Compound & Symmetry & Case & observed & Theory & Remark & Result \\
\hline
In3GaO6 & R3 & - & - & revPBE & - & mean electron effective mass 0.15 m_e \\
CdAl$_{2}$HfO$_{6}$ & P$\bar{3}$m1, No. 164 & -1.5% equibiaxial strain in (0001) & - & PET-MAD-S 1.6 (machine-learned potential) & - & energy relative to the unstrained cell 4.056 meV/atom; mean in-plane stress, positive in tension -3.918 GPa \\
LaY4N5 & R-3m & -1% biaxial strain in the (0001) plane & - & PET-MAD-S 1.6 (machine-learned potential) & - & lowest optical phonon at the zone centre (negative if imaginary) 72.92 cm⁻¹ \\
La3Sn & Pm-3m & - & - & PET-MAD-S 1.6 (machine-learned potential) & - & bulk modulus 44 GPa \\
ordered Ge$_{1.5}$Sn$_{1.5}$N$_{4}$ & Pm, No. 6 & - & - & MACE-MPA-0 (machine-learned potential) & - & formation energy 0.13 eV/atom \\
GaAlP2 & P3m1 & - & - & r2SCAN+SOC & - & volume 20.4 Å³/atom \\
D03-ordered Fe$_{3}$Al & - & - & - & DFT (LDA) & without LO-TO splitting & highest zone-center phonon frequency 377 cm-1 \\
ordered Sn$_{0.25}$Si$_{0.75}$ & P3m1, No. 156 & under uniaxial strain of +1.6% in the [11$\bar{2}$0] direction, other dimensions fixed & - & DFT-PBEsol & doubtful: it includes the strain energy of another functional's geometry & energy relative to the unstrained cell -0.173 meV/atom \\
CdZnSSe & R3m, No. 160 & - & Cd0.5Zn0.5S0.5Se0.5 (wurtzite, P63mc): band gap = 2.45 eV (film, 300 K, optical transmission) & DFT-HSE06 & - & theoretical band gap 2.38 eV \\
Ti2TaHfSi4 & Pmmm & +2% biaxial strain in the (001) plane & - & DFT-PBEsol & - & volume 15.5 Å³/atom \\
ordered Zr$_{0.25}$Ti$_{0.75}$O$_{2}$ & P2, No. 3 & under uniaxial strain of +1.6% in the [001] direction, other dimensions fixed & - & MACE-MPA-0 (machine-learned potential) & - & energy relative to the unstrained cell 2.771 meV/atom; uniaxial stress, positive in tension 4.934 GPa \\
ilmenite-type CdSnO$_{3}$ & - & under uniaxial strain of -1.5% in the [0001] direction & - & DFT (LDA) & - & mean transverse strain 0.374 % \\
HfTi$_{2}$N$_{3}$ & I4/mmm, No. 139 & - & - & DFT-PBE & - & density of states within about 0.2 eV of the Fermi level 0.373 states/eV per atom; Drude plasma energy (mean over directions) 6.511 eV; Drude plasma energy (in the basal plane) 7.596 eV; Drude plasma energy (along c) 3.431 eV; resistivity times mean free path, ρλ (mean over directions) 8.091 10⁻¹⁶ Ω m²; resistivity times mean free path, ρλ (in the basal plane) 6.128 10⁻¹⁶ Ω m² \\
Ca2SiO4 & P21/c & - & bulk modulus = 103 GPa (powder) & DFT-PBEsol & - & bulk modulus 93 GPa \\
TaNb3Se6 & Pm & +1% biaxial strain in the (001) plane & - & DFT-PBEsol & - & density of states within about 0.2 eV of the Fermi level 0.435 states/eV per atom; energy relative to the unstrained cell 1.587 meV/atom; mean in-plane stress, positive in tension 1.460 GPa \\
2H beta-GaSe & - & - & GaSe (phase not stated): formation enthalpy = -145 kJ/mol, or -0.7514 eV/atom (single crystal, 298.15 K, combustion and synthesis calorimetry) & PBE+D3(BJ) & - & formation energy -0.57 eV/atom \\
cubic BaTiO$_{3}$ & Pm$\bar{3}$m, No. 221 & - & band gap = 3.41 eV (thermal gap from high-temperature equilibrium conductivity (above 600 C), conductivity minimum vs PO2) & PBE0 & - & theoretical band gap 3.98 eV \\
CSiO4 & F222 & - & - & DFT-r2SCAN & - & theoretical band gap 6.92 eV \\
Cs2Rb2NCl & Pm & - & - & DFT-PBEsol & - & volume 36.6 Å³/atom \\
PbGe$_{4}$SiN$_{8}$ & C2/m, No. 12 & - & - & PET-OMat-S (machine-learned potential) & - & volume 10.9 Å³/atom \\
Hf$_{2}$SrBaO$_{6}$ & P4/mmm & - & - & DFT-PBEsol & - & theoretical band gap 3.58 eV \\
In$_{3}$Al$_{3}$PAs$_{5}$ & P3m1, No. 156 & - & - & DFT (LDA) & - & elastic constant C13 38.46 GPa; elastic constant C33 132.5 GPa; elastic constant C44 29.72 GPa; Poisson's ratio (Hill average) 0.287; Vickers hardness (empirical estimate) 5.164 GPa; longitudinal speed of sound in a polycrystal 4.931 km/s \\
Zn$_{2}$VAsO$_{7}$ & C2/m, No. 12 & C2/m site ordering, fraction of unlike pairs = 100% & - & DFT-r2SCAN & doubtful & hole mass (harmonic mean over directions) 2.263 m_e \\
NbSe$_{2}$ & - & isolated sheet & - & DFT-PBEsol & - & lowest optical phonon at the zone centre (negative if imaginary) 142.4 cm⁻¹ \\
rutile-type CoF$_{2}$ & - & - & volume = 11.69 Å³/atom (diffraction) & DFT-PBE & not the ground state & volume 12.0 Å³/atom \\
Fe$_{4}$N & P$\bar{4}$3m, No. 215 & - & Fe4N (γ', Pm-3m): saturation moment per atom = 1.8 μB (0 K) & AM05 & - & net magnetic moment 1.72 μB/atom \\
ordered Mg$_{0.375}$Zn$_{0.625}$O & P3m1, No. 156 & - & - & DFT-PBE & - & mean electron effective mass 0.25 m_e \\
YInGa$_{4}$Al$_{2}$N$_{8}$ & Pm, No. 6 & - & - & DFT-PBE & - & hole mass (harmonic mean over directions) 0.860 m_e \\
ordered FeSn$_{0.25}$Si$_{0.75}$ & R3, No. 146 & - & - & PET-OMat-S (machine-learned potential) & - & volume 12.4 Å³/atom \\
Na$_{6}$PBi & R$\bar{3}$m, No. 166 & +3.6% equibiaxial strain in (0001) & - & DFT-PBEsol & - & volume 25.8 Å³/atom \\
BaCaTi$_{2}$O$_{6}$ & P4/mmm, No. 123 & - & - & PBE+U & - & theoretical smallest direct gap 2.529 eV \\
Nd$_{3}$MnGa$_{10}$ & Pmmm, No. 47 & - & - & DFT-PBE & - & volume 20.5 Å³/atom \\